DFT results

At the DFT-PBE level, Sc<sub>2</sub>CoSb<sub>4</sub> (space group P-4m2) shows an energy of formation of -0.52 eV/atom.
According to GW (G₀W₀@r²SCAN), CsAl(SO4)2 (space group P-3) has a theoretical band gap of 9.52 eV.
According to DFT (r2SCAN), LiTbMgHg<sub>4</sub> (space group I-4m2) has a density of 11.06 g/cm³ and a states at Fermi level of 0.289 per eV per atom.
At the DFT-PBE level, kotulskite (PdTe) (space group P6<sub>3</sub>/mmc) shows a density of 8.80 g/cm³, an energy above competing phases of -17 meV/atom, a cohesive energy of 3.41 eV/atom and a states at Fermi level of 0.54 per eV per atom. In the lab, it shows a density of 9.18 g/cm³ (kotulskite, nickeline type) and a cohesive energy of 626 kJ/mol (heats of formation).
At the DFT-PBE level, CaCu2 (space group Imma) shows a volume of 18.8 Å³/atom.
According to DFT-PBE, Rb<sub>2</sub>Sn<sub>2</sub>O<sub>3</sub> (space group C2/m) has a net moment of 0.00 μB/atom.
According to DFT (r2SCAN), Mg<sub>4</sub>SiN<sub>4</sub> (space group P-43m) has a density of 2.95 g/cm³, an energy above competing phases of 677 meV/atom and a cohesive energy of 3.85 eV/atom.
According to hybrid DFT (HSE06), Li<sub>2</sub>BaTe<sub>2</sub> (space group Pnma) has a theoretical least direct gap of 2.43 eV.
According to r²SCAN+rVV10, TaNi<sub>2</sub>Be (space group Fm-3m) has an energy of formation of -0.22 eV/atom.
At the r²SCAN+U level, FePdF6 (space group P-1) shows an energy of formation of -2.05 eV/atom.
At the DFT (r2SCAN) level, LiMnF3 (space group P1) shows an energy of formation of -2.97 eV/atom.
At the DFT (r2SCAN) level, Zn<sub>2</sub>Si<sub>2</sub>As<sub>3</sub>P (space group C2) shows an energy of formation of -0.31 eV/atom.
At the DFT (r2SCAN) level, RbOH (space group P21/m) shows a net moment of 0.00 μB/atom.
At the DFT (r2SCAN) level, orthorhombic KBF<sub>4</sub> shows a theoretical least direct gap of 9.27 eV.
At the G₀W₀@r²SCAN level, Li<sub>4</sub>TiO<sub>4</sub> (space group Cmcm) shows a least direct gap by G0W0 from r2SCAN of 7.86 eV and an excess of the least direct gap over the band gap by G0W0 from r2SCAN of 0.00 eV.
According to DFT (r2SCAN), EuTl3 (space group C2/m) has an energy of formation of -0.28 eV/atom.
According to r²SCAN+D4, PSF<sub>3</sub> (space group P2<sub>1</sub>/c) has a volume of 18.3 Å³/atom.
According to DFT (r2SCAN), Ba<sub>2</sub>NiUO<sub>6</sub> (space group Fm-3m) (remark: the magnetic order is undecided) has a largest atomic moment of 1.62 μB, a magnetisation of 0.00 T and a lead of parallel spins over the best other order of -0.3 meV per magnetic atom.
According to r²SCAN with independent particles and HSE06's gap, at 589 nm, LiB3O5 (space group Pna21) (gap: HSE06, wavelength: 589, thickness: 500) has a refractive index at 589 nm, if that lies below the direct gap of 1.66 and a birefringence at 589 nm, if that lies below the direct gap of 0.005.
At the DFT (r2SCAN) level, Ba<sub>2</sub>TiO<sub>4</sub> (space group Ama2) shows a volume of 18.5 Å³/atom. In the lab, Ba2TiO4 (P21/c) shows a volume of 17.65 Å³/atom (diffraction).
According to G0W0 with the Bethe-Salpeter equation (from r²SCAN), AgAl<sub>3</sub>S<sub>5</sub> (space group P1) (remark: estimated for the indirect exciton, with the direct one at 4.12 eV) has a theoretical optical gap by G0W0 and the Bethe-Salpeter equation of 4.00 eV.
According to r²SCAN+rVV10, Ca4InBr2Cl (space group Cmmm) has a volume of 29.0 Å³/atom.
According to DFT (r2SCAN), EuNbO2N (space group P4/mmm) has a largest atomic moment of 6.69 μB, a magnetisation of 0.00 T, a size of the spin polarisation at Fermi level of 0.0 % and a lead of parallel spins over the best other order of -10 meV per magnetic atom.
According to DFT (r2SCAN), ScFeCo<sub>2</sub> (space group Fm-3m) has a volume of 13.3 Å³/atom.
According to DFT (r2SCAN), TlCa<sub>2</sub>AsTe<sub>4</sub> (space group Cm) has a net moment of 0.00 μB/atom.
At the DFT (r2SCAN) level, Sr<sub>2</sub>HgWO<sub>6</sub> (space group P2<sub>1</sub>/c) shows a net moment of 0.00 μB/atom.
According to r²SCAN+rVV10, K<sub>3</sub>SeS<sub>2</sub> (space group Immm) has a net moment of 0.00 μB/atom.
At the hybrid DFT (HSE06) level, Sc2O2(SO4) (space group C2/c) shows a theoretical least direct gap of 5.75 eV.
According to DFT-PBE, LiMgAuSn (space group F-43m) has a net moment of 0.00 μB/atom.
According to DFT (r2SCAN), Hf<sub>6</sub>Ni<sub>7</sub>Be<sub>16</sub> (space group Fm-3m) has a volume of 11.2 Å³/atom.
At the DFT (r2SCAN) level, LiNi2H3 (space group Immm) shows a volume of 6.4 Å³/atom.
At the DFT (r2SCAN) level, La<sub>2</sub>AlNbO<sub>6</sub> (space group P-1) shows a density of 6.71 g/cm³, an energy above competing phases of 132 meV/atom and a cohesive energy of 6.78 eV/atom.